Simulation summary

crystal; space group; system; theory; remark; result; observed
SnSb; -; (100)-oriented film, ca. 15 Å thick, outermost tin exchanged for silicon; DFT-PBEsol; -; calculated band gap E_g 0.00 eV; -
Ag; Fm-3m; -; DFT-PBE; -; "electronic DOS in a window of about ±0.4 eV centered on the Fermi energy 0.291 states/eV per atom; shear modulus (VRH average) 27.22 GPa; isotropic Young's modulus in the Voigt–Reuss–Hill (VRH) scheme 74.00 GPa; C11 104.1 GPa; C12 79.56 GPa; C44 46.03 GPa"; shear modulus 30.3 GPa (293 K, isotropic aggregate), Young's modulus 75 GPa (fcc), C11 124 GPa (single crystal, 300 K), C12 93 GPa (single crystal, 300 K), C44 46 GPa (single crystal, 300 K)
InGaAl2N4; P1; -; DFT-PBE; -; ΔH_mix relative to GaAlN2 (Cm) and InAlN2 (Cm) 14.87 meV/atom; -
SnSi2; P3m1; neutral Si interstitial, 24-atom cell, Sn-rich; DFT-PBEsol; doubtful; E_form 1.87 eV; -